Simulation summary

revPBE0 predicts that ordered Mg₀.₇₅Hg₀.₂₅O (P6̄m2) has a computed lowest direct band-gap energy E_dir of 1.815 eV. DSH predicts that Mg₂YSbO₆ (R3̄) (on the lattice of Mg2BiSbO6) has a computed lowest direct band-gap energy E_dir of 7.041 eV. HSE12 gives gallium vanadate (I4̄) a computed lowest direct band-gap energy E_dir of 5.887 eV. r²SCAN+rVV10 predicts that Mg₃SSe₂ (Immm) (+2% biaxial strain in the (001) plane) has a computed lowest direct band-gap energy E_dir of 2.739 eV. DFT-LDA gives KNa2LaI6 (R3) a computed lowest direct band-gap energy E_dir of 3.210 eV. evGW0@PBEsol predicts that Mg₂CdO₃ (P3̄m1) (at 4 GPa) has a computed lowest direct band-gap energy E_dir of 4.200 eV. DD-RSH-CAM gives lithium peroxide (P4₂/mnm) (at 20 GPa) a computed lowest direct band-gap energy E_dir of 9.057 eV. In the lab, LiO (P63/mmc) at ambient pressure shows an optical gap of 3.0 eV (powder, 295 K, UV/Vis diffuse reflectance). PBE0 predicts that stannite Cu₂HgGeS₄ (-0.75% uniaxial strain along [110]) has a computed lowest direct band-gap energy E_dir of 1.900 eV, an energy difference ΔE with respect to the unstrained lattice of 0.319 meV per atom and an applied uniaxial stress (σ > 0 for tension) of -0.676 GPa. As measured, unstrained Cu2HgGeS4 (high-temperature orthorhombic, Pmn21) has a band gap of 1.6 eV.